Calculated properties

crystal	symmetry	system	method	mean atomic volume [Å^3/atom]	lab value
HfNbTi₂O₈	#35	at p = 2.5 GPa	PET-OMat-S (machine-learned potential)	11.5	-
zircon-type ScPO₄	#141	uniaxial strain ∥ [110]: +1.5%	DFT (PBEsol)	10.5	unstrained ScPO4 (I41/amd): volume 10.43 Å³/atom (diffraction)
GaAlN₂	#5	-	PET-OMat-S (machine-learned potential)	10.9	-
Sr₂ZrTiO₆	#225	-	DFT (PBE)	13.3	-
face-centered cubic Pt	-	-	DFT (PBEsol)	15.0	volume 15.08 Å³/atom (diffraction)
AlCu₂InO₄	#164	-	PBE+D3(BJ)	12.0	-
Ag₃Sb	#187	-1% biaxial strain parallel to (0001)	DFT (PBEsol)	19.0	unstrained Ag3Sb (Pmm2): volume 18.69 Å³/atom (diffraction)
CoZnO2	P3m1	-	DFT (PBEsol)	11.5	-
LiF₂H	#166	-1% biaxial strain parallel to (0001)	PET-OMat-S (machine-learned potential)	8.6	-
HfPtSi4	Amm2	at 4 GPa	r2SCAN+rVV10	14.7	-
Ta₂N	#164	uniaxial strain ∥ [0001]: -2.4%	DFT (PBEsol)	13.1	-
Ca₂SiO₄	#14	uniaxial strain ∥ [100]: -3%	rigid-ion Morse (force field)	13.6	unstrained Ca2SiO4 (P21/c): volume 12.36 Å³/atom (diffraction)
InGaAl2P4	R3m	+1.5% uniaxial strain along [0001]	PET-OMat-S+D3(BJ) (machine-learned potential)	21.6	-
Pd6GeSi2	P-62m	-	SevenNet-0 (machine-learned potential)	15.0	-
WMoS₂Se₂	#156	+4.5% biaxial strain parallel to (0001)	GFN1-xTB (tight binding)	19.5	-
murashkoite (FeP)	-	-	DFT (r2SCAN)	11.3	volume 11.80 Å³/atom (diffraction)
Mn₂NiAuSb₂	#160	+1% biaxial strain parallel to (0001)	PET-OMat-S (machine-learned potential)	20.0	-
Rb₃PBr₆	#225	-	DFT (PBE)	39.6	-
GaAlSb2	R3m	+2% biaxial strain in the (0001) plane	DFT (LDA)	28.9	-
Zn3InAlO6	R3m	at 3 GPa	DFT (PBEsol)	11.7	-
GeYSbSe₄	#119	-	DFT (LDA)	25.1	-
B₂NSb	#38	-	r2SCAN+D3(BJ)	17.0	-
MgZn₃O₄	#156	-1.5% biaxial strain parallel to (101̄0)	DFT (PBE)	12.2	-
Rb₂Y₂S₃O	#6	-	DFT (PBEsol)	24.5	-